Calculated properties

LiMn2S4 [#227] by PBE => largest spin moment on one atom 2.517 μB
MgZnSn2O6 [R3] by SevenNet-0 (machine-learned potential) => shear modulus (Hill average) 51.06 GPa, Young's modulus (Hill average) 136.9 GPa, elastic constant C11 254.9 GPa, elastic constant C12 124.8 GPa, elastic constant C13 89.01 GPa, elastic constant C33 194.2 GPa
CoAl2 [#164] by LDA => volume 12.8 Å³/atom
Ni2PdSn [Fm-3m] by PBE => density of states within about 0.2 eV of the Fermi level 0.582 states/eV per atom, mean Fermi velocity 5.762 10⁵ m/s
Ti2Ru4NiAl3 [#99] by PET-OMat-S (machine-learned potential) (remark: without LO-TO splitting) => top optical phonon 369 cm-1
BiSb3S6 [#160] by LDA => volume 23.1 Å³/atom
TiPt2Se3S3, two-dimensional (2D) nanosheet by HSEsol (remark: doubtful: the step to a band edge, which was taken from another method's bands, may not hold here) => ionization energy 5.70 eV
MnCoOS [#8], +2% uniaxial strain along [010] by PBE (remark: doubtful) => longest distance from Mn to its first shell of neighbours 2.122 Å
Lu2ZrN2S2 [#187] by WC => calculated band gap 0.84 eV
rutile TiO2 [#136], at 12 GPa by PET-OMat-S (machine-learned potential) => volume 10.2 Å³/atom; vs experimental value: TiO2 (P42/mnm) at ambient pressure: volume 10.39 Å³/atom (300 K, diffraction)
In2Ga3AlN6 [#6], -1.5% biaxial strain in the (001) plane by HSE06@PBE => calculated band gap 1.60 eV
Ge2Si [P3m1], -0.75% uniaxial strain along [11-20] by PBEsol => volume 21.8 Å³/atom